K$_{2}$ZrF$_{6}$ (P-62m) was studied in mBEEF, where its computed energy gap equals 7.36 eV. Within GGA-PBEsol, CaZnOTe (P63mc) (on the lattice of SrZnOTe) is found to have a single-crystal elastic constant C33 of 46.91 GPa, a single-crystal elastic constant C44 of 9.75 GPa, a Poisson's ratio (Hill) of 0.271, a longitudinal wave speed c$_{L}$ in a polycrystal of 3.425 km/s, a transverse acoustic velocity v$_{T}$ in polycrystalline form of 1.920 km/s and a θ$_{D}$ from elastic constants of 223.9 K. Within PBEsol+U, rutile VO2 (P42/mnm) (+4.5% shear strain between [001] and [100]) is found to have a shearing stress (τ) of 5.647 GPa. Fe$_{2}$Ni$_{2}$OsIr$_{7}$ (Cmm2) was studied in r2SCAN meta-GGA, where its computed energy gap equals 0.00 eV. Zr$_{2}$Co$_{2}$Li (Immm) (ε = -3% along [010], all other strain components zero) was studied in r2SCAN meta-GGA, where its optical reflectivity at a wavelength of 589 nm equals 56.13 %, its RI at 589 nm equals 3.369, its optical extinction coefficient at a wavelength of 589 nm equals 3.410, its RI at 193 nm equals 0.896 and its optical extinction coefficient at a wavelength of 193 nm equals 2.369. Within GGA-PBEsol, 2H delafossite InAgO$_{2}$ is found to have a computed minimum vertical band gap of 1.000 eV. Measurements on InAgO2 (3-layer polytype, R-3m) find a smallest direct gap of 3.0 eV (powder, diffuse reflectance). Within r2SCAN meta-GGA, YNiAu$_{4}$ (F-43m) (same cell size and shape as YPdAu$_{4}$) is found to have a computed energy gap of 0.00 eV. USbTe (I4/mmm) was studied in PET-OMat-S (machine-learned potential), where its formation energy equals -0.52 eV atom⁻¹. Within rev-vdW-DF2, SrAl$_{2}$SnO$_{6}$ (P-3m1) is found to have a single-crystal elastic constant C33 of 279.4 GPa, a single-crystal elastic constant C44 of 93.07 GPa and a Poisson's ratio (Hill) of 0.335. PdAuCu$_{2}$In$_{8}$ (I4/mmm) was studied in MS-PBEl, where its density of states within about 0.4 eV of the Fermi energy equals 0.356 states/eV per atom. Within r2SCAN meta-GGA, rock-salt InP (Fm-3m) is found to have a single-crystal elastic constant C44 of 33.59 GPa, a Poisson's ratio (Hill) of 0.290, a longitudinal wave speed c$_{L}$ in a polycrystal of 4.902 km/s, a transverse acoustic velocity v$_{T}$ in polycrystalline form of 2.667 km/s and a θ$_{D}$ from elastic constants of 322.4 K. Experiment gives InP (F-43m) a Poisson's ratio of 0.36, a longitudinal speed of sound of 4.99 km/s and a transverse speed of sound of 3.08 km/s. Experiment gives InP (zincblende, F-43m) a Debye temperature of 321 K (0 K). V$_{2}$CrMo (P4/mmm) was studied in HISS, where its density of states within about 0.2 eV of the Fermi energy equals 0.617 states/eV per atom, its average Fermi velocity equals 6.528 10⁵ m/s, its single-crystal elastic constant C11 equals 233.5 GPa, its single-crystal elastic constant C12 equals 317.8 GPa, its single-crystal elastic constant C13 equals 197.5 GPa and its single-crystal elastic constant C33 equals 363.6 GPa. K$_{2}$InGaSb$_{2}$ (Cm) was studied in PET-MAD-S 1.6 (machine-learned potential), where its Hill shear modulus equals 8.56 GPa, its E$_{Hill}$ equals 22.52 GPa, its Poisson's ratio (Hill) equals 0.315, its longitudinal wave speed c$_{L}$ in a polycrystal equals 2.792 km/s, its transverse acoustic velocity v$_{T}$ in polycrystalline form equals 1.451 km/s and its θ$_{D}$ from elastic constants equals 148.6 K. α-Mg$_{2}$V$_{2}$O$_{7}$ (ε_[010] = -2%, uniaxial) was studied in PET-OMAD-S (machine-learned potential) (remark: without LO-TO splitting), where its top zone-centre optical mode equals 989 cm-1. Within WC, Pb$_{2}$CSn (Ama2) is found to have a density of states within about 0.2 eV of the Fermi energy of 0.336 states/eV per atom. Within r2SCAN meta-GGA, Pb2Zn3SnS6 (P3m1) (remark: doubtful: it relaxed to a cell whose proportions differ from the given one's by over 8%) is found to have a formation energy of -0.62 eV atom⁻¹.